{"formula": "Ti2MnOs", "sg": "Fm-3m", "case": "at 6 GPa", "xc": "SCAN", "near-Fermi-level density of states (DOS, window half-width ≈ 0.2 eV) [states/eV per atom]": 0.508, "mean carrier speed at the Fermi energy [10⁵ m/s]": 5.238, "near-E_F spin polarization [%]": -51.24, "maximum local spin moment [μB]": 0.896}
{"formula": "cubic BaFeO3", "sg": "Pm-3m", "xc": "GGA-PBEsol", "E_f [eV atom⁻¹]": -2.05}
{"formula": "quartz (silica)", "sg": "No. 152", "xc": "r²SCAN", "energy relative to the P6222 phase [meV/atom]": -10.34}
{"formula": "Pt3Ni3P2", "sg": "No. 115", "xc": "GGA-PBEsol", "atomic volume [A^3/atom]": 12.7}
{"formula": "KNaTa2S6", "sg": "No. 123", "case": "under an applied pressure of 4 GPa", "xc": "GGA-PBEsol", "atomic volume [A^3/atom]": 21.2}
{"formula": "LiHV2O6", "sg": "No. 146", "xc": "r²SCAN", "atomic volume [A^3/atom]": 8.6}
{"formula": "HfZrSe4", "case": "sheet, +2% uniaxial strain along a shortest lattice vector", "xc": "PET-MAD-S 1.6 (machine-learned potential)", "lowest zone-center optical phonon frequency (negative if imaginary) [1/cm]": 55.92}
{"formula": "WSeTe", "sg": "P-6m2", "xc": "PBE+D3(BJ)", "computed direct band gap [eV]": 0.726}
{"formula": "tetragonal yttrium oxychloride", "xc": "vdW-DF-cx", "electron band mass [mₑ]": 0.57}
{"formula": "zincblende SiGe", "sg": "No. 216", "xc": "GFN1-xTB (tight binding)", "atomic volume [A^3/atom]": 23.1}
{"formula": "SrAg4CTe", "sg": "No. 160", "xc": "GGA-PBE", "near-Fermi-level density of states (DOS, window half-width ≈ 0.2 eV) [states/eV per atom]": 0.261}
{"formula": "Ni5Te8", "sg": "No. 12", "xc": "LDA", "near-Fermi-level density of states (DOS, window half-width ≈ 0.4 eV) [states/eV per atom]": 0.617}
{"formula": "Hf2VN3", "sg": "No. 164", "xc": "GGA-PBEsol", "near-Fermi-level density of states (DOS, window half-width ≈ 0.4 eV) [states/eV per atom]": 0.498}
{"formula": "MnBiSbTe4", "case": "freestanding sheet, +2.4% in-plane biaxial strain", "xc": "GGA-PBE", "net magnetization [μB/atom]": 0.71}
{"formula": "NaLaHfSnO6", "sg": "No. 82", "xc": "PET-OMAD-S (machine-learned potential)", "atomic volume [A^3/atom]": 13.1}
{"formula": "GaAlN2", "sg": "No. 160", "case": "under an applied pressure of 0.5 GPa", "xc": "PBE+D3(BJ)", "atomic volume [A^3/atom]": 10.9}
{"formula": "La3FeAl2O9", "sg": "No. 123", "case": "biaxially strained by +2% in the (110) plane, cell otherwise fixed", "xc": "GGA-PBEsol", "computed band-gap energy [eV]": 0.00}
{"formula": "Ba3ZrTi2O9", "sg": "P4/mmm", "case": "+3% shear strain between [100] and [001]", "xc": "GGA-PBEsol", "remark": "doubtful", "hole conductivity effective mass (directional harmonic mean) [mₑ]": 1.253}
{"formula": "BaCrSb2", "sg": "No. 139", "xc": "PET-OMat-S (machine-learned potential)", "remark": "not the ground state", "lowest zone-center optical phonon frequency (negative if imaginary) [1/cm]": -102.4}
{"formula": "Ge3Si", "sg": "No. 115", "xc": "r²SCAN", "lowest zone-center optical phonon frequency (negative if imaginary) [1/cm]": 95.30}
{"formula": "Y2ScInN4", "sg": "No. 160", "case": "biaxial ε_∥ = +1%, (11-20) plane", "xc": "GGA-PBE", "atomic volume [A^3/atom]": 13.7}
{"formula": "Ga3B2P3Sb2", "sg": "R3m", "case": "at 2 GPa", "xc": "GGA-PBE", "computed band-gap energy [eV]": 0.00}
{"formula": "hafnium germanate", "sg": "No. 125", "xc": "MACE-MPA-0 (machine-learned potential)", "remark": "without LO-TO splitting", "ω_max(Γ) [1/cm]": 757}
{"formula": "barium digermanate", "sg": "No. 2", "xc": "GGA-PBEsol", "E_f [eV atom⁻¹]": -2.12}
{"formula": "titanium tribromide", "case": "freestanding sheet, -0.75% uniaxial strain along the shortest lattice vector", "xc": "r²SCAN", "IP [eV]": 5.18}
{"formula": "tetragonal Ruddlesden-Popper Sr3Hf2O7", "sg": "I4/mmm", "case": "-2.4% uniaxial strain along [110]", "xc": "CHGNet 0.3.0 (machine-learned potential)", "atomic volume [A^3/atom]": 14.9}
{"formula": "strontium manganite", "sg": "No. 221", "observed": "ordered moment = 2.6 μB (for Mn, 77 K, neutron diffraction)", "xc": "RPBE", "remark": "not the ground state", "Hill-averaged shear modulus G_H [GPa]": 92.74, "Young's modulus E in the Hill approximation [GPa]": 227.7, "single-crystal elastic constant C11 [GPa]": 240.1, "single-crystal elastic constant C12 [GPa]": 88.96, "single-crystal elastic constant C44 [GPa]": 106.3, "maximum local spin moment [μB]": 2.781}
{"formula": "W2Si3C5", "sg": "No. 160", "case": "-1% [0001] uniaxial strain", "xc": "GGA-PBE", "near-Fermi-level density of states (DOS, window half-width ≈ 0.2 eV) [states/eV per atom]": 0.282}
{"formula": "CaCdI4", "sg": "No. 12", "xc": "PBEsol+D3", "electron band mass [mₑ]": 0.51}
{"formula": "InAlNSb", "sg": "No. 25", "xc": "GGA-PBE", "atomic volume [A^3/atom]": 21.2}
{"formula": "Zr6NiTe2", "sg": "No. 189", "case": "biaxial ε_∥ = +2.4%, (0001) plane", "xc": "GGA-PBEsol", "atomic volume [A^3/atom]": 21.1}
{"formula": "ScIn2GaO6", "sg": "No. 146", "xc": "PBEsol0", "computed direct band gap [eV]": 4.824}